{"formula": "LiLuS2", "sg": "I41/amd", "xc": "HSE06 hybrid DFT", "calculated E_gap [eV]": 2.98}
{"formula": "Ag3Rb2FrAs2", "sg": "R-3m, No. 166", "case": "neutral fluorine interstitial, 32-atom supercell, elemental reference states", "xc": "r2SCAN meta-GGA", "remark": "doubtful", "E_form [eV]": -2.90}
{"formula": "GaPtBa2", "sg": "R3m, No. 160", "xc": "rev-vdW-DF2", "remark": "doubtful", "⟨v_F⟩ [10⁵ m/s]": 2.553}
{"formula": "Zn3Sr2O5", "case": "(010) surface slab, about 8 Å thick, orientation given in the ordered crystal's axes, with magnesium in place of the outermost zinc", "xc": "GGA-PBEsol", "mean nearest-neighbour distance [Å]": 2.043, "height difference Δz between the highest and lowest atoms [Å]": 6.685, "distance from a substituent to the closest unsubstituted atom of the slab [Å]": 1.979}
{"formula": "NbSiSe", "sg": "P4/nmm, No. 129", "xc": "rVV10", "incompressibility [GPa]": 64}
{"formula": "Al5GaNi6", "sg": "Cmmm, No. 65", "case": "neutral gallium on the nickel site (next to 6 Al and 2 Ga), 36-atom supercell, elemental reference states", "xc": "HSE06 hybrid DFT", "remark": "doubtful: it includes the strain energy of another functional's geometry", "E_form [eV]": 1.75}
{"formula": "Mg2ScSn3", "sg": "Cmmm", "case": "(010) surface, 21.4 Å film", "xc": "GGA-PBEsol", "density of states within about 0.2 eV of the Fermi energy [states/eV per atom]": 0.479}
{"formula": "Cu2CdGeS4", "sg": "I-42m", "case": "neutral Cd vacancy, 32-atom cell, from the pure elements", "xc": "MS0", "remark": "doubtful: it includes the strain energy of another functional's geometry", "E_form [eV]": 1.86}
{"formula": "zinc-blende CdS", "sg": "F-43m", "xc": "r2SCAN meta-GGA", "cell volume per atom [Å³/atom]": 25.5, "lab value": "volume = 24.81 Å³/atom (diffraction)"}
{"formula": "(001) Sn4CuAu2 surface", "sg": "C2/m, No. 12", "case": "film thickness 11.7 Å", "xc": "HSE06 hybrid DFT", "remark": "doubtful: it includes the strain energy of another functional's geometry", "surface energy per unit area [J/m²]": 0.55}
{"formula": "Al4P3As", "sg": "P3m1", "case": "(11-20) surface, 5.8 Å film", "xc": "GW (G0W0@PBEsol)", "calculated E_gap [eV]": 2.46}
{"formula": "Al5Ti2", "sg": "C2/m, No. 12", "xc": "r2SCAN meta-GGA", "density of states within about 0.2 eV of the Fermi energy [states/eV per atom]": 0.544}
{"formula": "Al2Pd4YCa", "sg": "P-6m2, No. 187", "case": "lanthanum substituting for yttrium, 1/4 substitution", "xc": "AM05", "remark": "doubtful: it includes the strain energy of another functional's geometry", "ΔE_sub [eV]": 0.40}
{"formula": "ZnTe", "sg": "Pmmn", "xc": "r2SCAN meta-GGA", "calculated widest DOS gap near the Fermi level E_F [eV]": 1.801, "calculated energy gap between occupied and unoccupied states [eV]": 1.801, "lab value": "ZnTe (zincblende, F-43m): band gap = 2.28 eV (300 K)"}
{"formula": "Sc4As3Se", "sg": "Pm-3m", "case": "Br substituting for Se, 1 in 4", "xc": "SG4", "ΔE_sub [eV]": 1.16}
{"formula": "CuNiYSi2", "sg": "I-4m2, No. 119", "xc": "GGA-PBEsol", "density of states within about 0.2 eV of the Fermi energy [states/eV per atom]": 0.384}
{"formula": "In2ZnGeO6", "sg": "R3, No. 146", "case": "neutral helium interstitial, 40-atom simulation cell", "xc": "r2SCANh", "calculated widest DOS gap near the Fermi level E_F [eV]": 3.136, "calculated energy gap between occupied and unoccupied states [eV]": 3.136}
{"formula": "Rh6MnNb", "sg": "P4/mmm, No. 123", "case": "neutral manganese vacancy defect, 32-atom supercell, elemental reference states", "xc": "GGA-PBEsol", "E_form [eV]": 2.48}
{"formula": "InCu2Zr", "case": "(110) surface slab, approx. thickness 9 Å, Co instead of the outermost Cu", "xc": "HSE06 hybrid DFT", "calculated E_gap [eV]": 0.00}
{"formula": "Ta6NbVC4", "sg": "P3m1", "case": "neutral V-on-Nb antisite, 48-atom cell, from the pure elements", "xc": "r2SCAN meta-GGA", "E_form [eV]": 0.28}
{"formula": "GaNb3C2", "sg": "P63/mmc, No. 194", "case": "zinc substituting for gallium, 1/8 substitution", "xc": "BEEF-vdW", "density of states within about 0.4 eV of the Fermi energy [states/eV per atom]": 0.323}
{"formula": "α-V2O5", "sg": "Pmmn", "case": "Ga substituting for V, 1 in 8", "xc": "r2SCAN meta-GGA", "net spin magnetization integrated over the cell [μB]": 2.001, "largest on-site spin moment [μB]": 1.329}
{"formula": "U3HfN4", "sg": "Pm-3m, No. 221", "xc": "GGA-PBEsol", "energy relative to the composition-weighted average of UN and HfN in their Fm-3m forms [meV per atom]": -8.855, "ν (Hill average)": 0.310, "longitudinal acoustic velocity (polycrystalline average) [km/s]": 5.199, "S-wave velocity of the polycrystalline material [km/s]": 2.729, "θ_D from elastic constants [K]": 383.9}
{"formula": "Gd7RuI12", "sg": "R-3", "xc": "SevenNet-l3i5+D3(BJ) (machine-learned potential)", "c44 [GPa]": 8.61, "ν (Hill average)": 0.330}
{"formula": "NiUSb2", "sg": "P4/nmm, No. 129", "xc": "PBEsol+SOC", "remark": "doubtful", "density of states within about 0.2 eV of the Fermi energy [states/eV per atom]": 1.643, "largest on-site spin moment [μB]": 1.157, "magnitude of the largest atomic orbital magnetic moment [μB]": 1.785}
{"formula": "AuAg2S2", "sg": "I4/mmm", "xc": "vdW-DF-C09", "remark": "doubtful: it includes the strain energy of another functional's geometry", "heat of formation [eV/atom]": -0.05}
{"formula": "(100) Tl2CaI4 surface", "sg": "C2/m, No. 12", "case": "film thickness 6.5 Å", "xc": "optB88-vdW", "remark": "doubtful: it includes the strain energy of another functional's geometry", "surface energy per unit area [J/m²]": 0.19}
{"formula": "Ni3Fe", "sg": "P4/nmm", "case": "Pd substituting for Ni (site 1 of 3), 4.17% Pd", "xc": "r2SCAN meta-GGA", "density of states within about 0.4 eV of the Fermi energy [states/eV per atom]": 0.989, "spin polarization ratio near the Fermi energy [%]": -73.21, "net spin magnetization integrated over the cell [μB]": 39.37, "largest on-site spin moment [μB]": 2.913}
{"formula": "(110) Cu4Pt5Mo surface", "sg": "P4/mmm, No. 123", "case": "film thickness 3.9 Å", "xc": "HSE06 hybrid DFT", "calculated E_gap [eV]": 0.00}
{"formula": "tin(II) selenide", "sg": "P21/m, No. 11", "case": "two-dimensional structure, number of layers: 4", "xc": "HISS", "remark": "doubtful: the cells may differ in a second way, such as a distortion that only some of them made, so their differences needn't come from the stated change", "valence band maximum below the vacuum level [eV]": 4.59, "lab value": "SnSe (orthorhombic (GeS-type, Pnma)): ionisation energy = 4.92 eV ((100) face, XPS secondary cut-off)"}
{"formula": "(100) Nb3Hf2C2N3 surface", "sg": "C2/m, No. 12", "case": "film thickness 9.2 Å", "xc": "HSE06 hybrid DFT", "E_vac − E_F [eV]": 4.50}
{"formula": "Ge5Si", "sg": "P2/m", "xc": "r2SCAN meta-GGA", "lattice parameter a [Å]": 6.889, "b-axis lattice constant [Å]": 3.979, "lattice constant c [Å]": 9.754}